Computed values

* rhombohedral Al7P5As2 (No. 160): GW (G₀W₀@PBEsol) computed bandgap energy 1.8 eV
* Fe2Al (P-3m1): LDA+SOC computed bandgap energy 0.0 eV
* tetragonal Ba2Cu2AsSbF2 (No. 99), under biaxial strain of +1.2% in the (001) plane: DFT (PBEsol) computed bandgap energy 0.0 eV
* monoclinic CH7P7O4 (No. 7), (100) biaxial strain, ε_∥ = +2%, ε_⊥ = 0: HISS computed bandgap energy 2.1 eV
* hexagonal MnOs6Ga (No. 187): optB88-vdW computed bandgap energy 0.0 eV
* tetragonal Ni5FeCo4 (No. 123), keeping the Mn5FeCo4 lattice: DFT-LDA computed bandgap energy 0.0 eV
* monoclinic Bi2Y2Te3S3 (No. 6): HSE06+D3 computed bandgap energy 1.2 eV
* C4H20B4Cl2N2O6 (P-1): evGW0@r2SCAN computed bandgap energy 7.5 eV
* SrOsF6 (R-3m): r2SCANh (remark: doubtful) computed bandgap energy 1.7 eV
* orthorhombic Ba2HgSbBi (No. 36), under biaxial strain of -0.75% in the (001) plane: HSE06 hybrid DFT computed bandgap energy 0.3 eV
* HfZr6In (Amm2), +0.8% uniaxial strain along [001]: HSE12s computed bandgap energy 0.0 eV
* lacunar spinel Nb4GaS8, under an applied pressure of 8 GPa: HSE06 hybrid DFT computed bandgap energy 0.0 eV [observed: Nb4GaS8 (cubic lacunar spinel, F-43m) at ambient pressure: band gap 0.13 eV (single crystal, 300 K, infrared reflectivity)]
* tetragonal Mg2Ti2Ir2InAl (No. 115): HSE06 hybrid DFT computed bandgap energy 1.2 eV
* Mn2NiO8 (P-3), spins parallel: HSE06 hybrid DFT (remark: doubtful) computed bandgap energy 1.7 eV
* hexagonal Al4SiC4: B1WC computed bandgap energy 2.1 eV [observed: band gap 2.5 eV (hexagonal wurtzite-type Al4SiC4, phase modulated spectroscopic ellipsometry)]
* rhombohedral Ga2TeS (No. 160), uniaxial [1-100] strain of -3%, laterally clamped: evGW0@r2SCAN computed bandgap energy 1.7 eV
* orthorhombic Ge3O4 (No. 55): r2SCANh computed bandgap energy 2.5 eV
* monoclinic InLu5N6 (No. 12), keeping the LaLu5N6 lattice: HSE06 hybrid DFT computed bandgap energy 1.9 eV
* rhombohedral V3Mo3Si2 (No. 155): SCAN computed bandgap energy 0.0 eV
* orthorhombic CaGa2Se2Te2 (No. 66): DFT (PBEsol) computed bandgap energy 0.9 eV
* Rb3NbCO8 (Cm): r2SCAN meta-GGA computed bandgap energy 4.1 eV
* hexagonal SrPtO3 (No. 182), keeping the CaPtO3 lattice: GW (G₀W₀@r2SCAN) computed bandgap energy 4.3 eV
* tetragonal LaTaO4 (lanthanum tantalate) (No. 88), under an applied pressure of 10 GPa: r2SCAN+rVV10 computed bandgap energy 5.1 eV
* rhombohedral Al2PbZrO6 (No. 146): r2SCAN0 computed bandgap energy 5.3 eV